Calculated properties

Within r2SCAN meta-GGA, KRb2BiF6 (space group R3) is found to have a mean atomic volume of 21.6 Å3/atom. Experimentally, KRb2BiF6 (Fm-3m) has a volume of 20.56 Å³/atom (diffraction).

ScGaAl2N4 (space group P3m1) was studied in DFT (PBEsol), where its directionally averaged long-wavelength refractive index equals 2.367 and its birefringence n_∥ − n_⊥ relative to the optic axis equals -0.017.

Within r2SCAN meta-GGA, Mg3Y2Hf (space group P4/mmm) is found to have an electronic density of states near the Fermi level (within about 0.2 eV) of 0.890 states/eV per atom, an arithmetic mean of the Voigt and Reuss shear moduli of 29.73 GPa, a polycrystalline Young's modulus (Hill) of 74.94 GPa, an elastic stiffness constant C11 of 70.94 GPa, an elastic stiffness constant C12 of 40.35 GPa and an elastic stiffness constant C13 of 45.70 GPa.

Within HSE06+BSE, orthorhombic tridymite (SiO2) (space group C222_1) (biaxially strained by +2% in the (100) plane, cell otherwise fixed) is found to have an exciton binding energy (lowest direct state) of 1.387 eV and an index of refraction n at a wavelength of 589 nm accounting for electron-hole attraction of 1.527. In experiments on unstrained SiO2 (quartz, P3121), the refractive index is 1.553 (at 589.3 nm, 293 K). In experiments on unstrained SiO2 (α-quartz, P3121), the exciton binding energy is 0.6 eV (single crystal, approximate, absorption edge minus first exciton peak).

Within HSE06 hybrid DFT, CaCd2Zn2Te5 (space group R3m) (+1.5% [0001] uniaxial strain, lateral dimensions fixed) is found to have a lowest zone-center optical phonon frequency (negative if imaginary) of 15.86 1/cm.

Within DFT (PBEsol), Hf2Zn2Sn (space group Cmmm) is found to have an intrinsic resistivity at 300 K of 30.6 μΩ·cm.

Ca3MgCu2 (space group P4/mmm) was studied in PBEsol+D3(BJ), where its electronic density of states near the Fermi level (within about 0.2 eV) equals 0.828 states/eV per atom.

Within DFT (PBEsol), W2AlRh (space group Pmm2) is found to have a formation energy of -0.07 eV atom⁻¹.

Within r2SCAN meta-GGA, ScGa2AlN4 (space group P2/m) (remark: doubtful) is found to have a harmonic mean of the directional hole effective masses of 0.601 mₑ.

IrSbSe (space group Pmn2_1) was studied in r2SCAN meta-GGA, where its conduction-band effective mass equals 0.41 mₑ.

BaNbNO2 (space group P4mm) was studied in DFT (PBEsol), where its bulk modulus B_0 equals 121 GPa.

Sc3InN4 (space group P4/mmm) (ε_[001] = +1.5%, uniaxial) was studied in DFT (PBEsol), where its strain energy per atom equals 2.224 meV atom⁻¹ and its uniaxial tensile stress (negative in compression) equals 4.082 GPa.